With r2SCAN+rVV10, we obtain for Se4SnV (space group #164) a magnetic moment of 0.18 μB per atom.

With r2SCAN, we obtain for CrNaO4Sc (space group #4) a magnetic moment of 0.29 μB per atom.

With LDA, we obtain for S4V3 (space group #12) a magnetic moment of 0.21 μB per atom.

With PBE, we obtain for CFe2LuSi (space group #63) a magnetic moment of 0.00 μB per atom.

Calculations on stannite CoCu2S4Si (at 5 gigapascals) with LDA yield a magnetic moment of 0.00 μB per atom.

Calculations on Co (space group #225) with PBEsol yield a magnetic moment of 1.61 μB per atom. When it is measured, the saturation moment per atom is 1.8 μB (fcc).

With rSCAN, we obtain for GdPt4In (space group F-43m) (+1.5% biaxial strain in the (001) plane) a magnetic moment of 1.18 μB per atom.

With r2SCAN, we obtain for Co2K4O5Rb2 (space group #136) a magnetic moment of 0.00 μB per atom.

Calculations on L10 FePt (space group #123) with PBEsol yield a magnetic moment of 1.60 μB per atom. Measurements on it find a net moment of 1.7 μB/atom.

With LDA, we obtain for RuCo3Si4 (space group R3) a magnetic moment of 0.06 μB per atom.

With PBE+U, we obtain for B2FeO6Pb2 (space group #14) a magnetic moment of 0.36 μB per atom.

With PBE+U, we obtain for Gd2Ge3Zn6 (space group #189) a magnetic moment of 0.00 μB per atom.

With r2SCAN, we obtain for AsInNV (space group #156) a magnetic moment of 0.29 μB per atom.

With PBE+U+D3(BJ), we obtain for CuNa2O6Si2 (space group #14) (constrained to the Na2CuC2O6 lattice) a magnetic moment of 0.09 μB per atom.

With PBE+D3(BJ), we obtain for VSSe (space group P-6m2) (+2% biaxial strain in the (0001) plane, other dimensions held) a magnetic moment of 0.27 μB per atom.

Calculations on Fe2SnSi (space group P-6m2) (at 3 GPa) with r2SCAN yield a magnetic moment of 0.93 μB per atom.

Calculations on MnZn (space group #221) with HSE06 yield a magnetic moment of 1.95 μB per atom.

Calculations on AlCoCuNi (space group #99) with SCAN yield a magnetic moment of 0.46 μB per atom.

With HSE06, we obtain for ClFTi (space group #194) a magnetic moment of 0.35 μB per atom.

With r2SCAN, we obtain for Co5CuPt2 (space group #156) a magnetic moment of 1.20 μB per atom.

With LDA, we obtain for CoIr2 (space group #164) (ε_biax = +1% in the (0001) plane) a magnetic moment of 0.45 μB per atom.

Calculations on CrMoN2 (space group #166) with AM05 (remark: not the ground state) yield a magnetic moment of 0.69 μB per atom.

With PBE, we obtain for CaO6PbRu2 (space group #44) (constrained to the SrPbRu2O6 lattice) a magnetic moment of 0.35 μB per atom.

With r2SCAN, we obtain for F10Ni3Sr2 (space group #12) a magnetic moment of 0.00 μB per atom.

With PBE, we obtain for CMnMoN (space group #187) (shear strain of +2.25% between the [0001] and [1-100] directions) a magnetic moment of 0.58 μB per atom.

With PBE, we obtain for HgCuAl2O4 (space group P-6m2) a magnetic moment of 0.04 μB per atom.

With r2SCAN, we obtain for TiInP2 (space group P4/mmm) (on the lattice of ScInP2) a magnetic moment of 0.16 μB per atom.

Calculations on Gd2Rh3Al9 (space group Cmcm) with PBE+U yield a magnetic moment of 0.00 μB per atom.

With r2SCAN, we obtain for cubic double perovskite Ba2FeMoO6 a magnetic moment of 0.40 μB per atom. When it is measured, the saturation moment per atom is 0.37 μB (polycrystal, 8 K, SQUID magnetometry).

With HSE06, we obtain for InCrO3 (space group R3c) (+2% biaxial strain in the (11-20) plane) a magnetic moment of 0.60 μB per atom.

With PBE+D3(BJ), we obtain for VPtS2Se2 (space group C2/m) (+1% uniaxial strain along [001]) a magnetic moment of 0.20 μB per atom.

With r2SCAN, we obtain for a 2D slab of GeRhSnTe6V (+2.4% equibiaxial in-plane strain) a magnetic moment of 0.20 μB per atom.